Simulation summary

When unstrained Al2Si4O11 (P-1) is measured, the volume is 13.02 Å³/atom (diffraction). Calculations on pyrophyllite dehydroxylate (Al2Si4O11) (-0.75% uniaxial strain along [010]) with rVV10 yield a V/N of 13.1 Å^3/atom.